C8H18N10S2 (P-1): calculated and measured properties

Volume. Calculations give 8.98 Å³/atom with r2SCAN+rVV10. Experiment gives 9.44 Å³/atom (173 K, diffraction).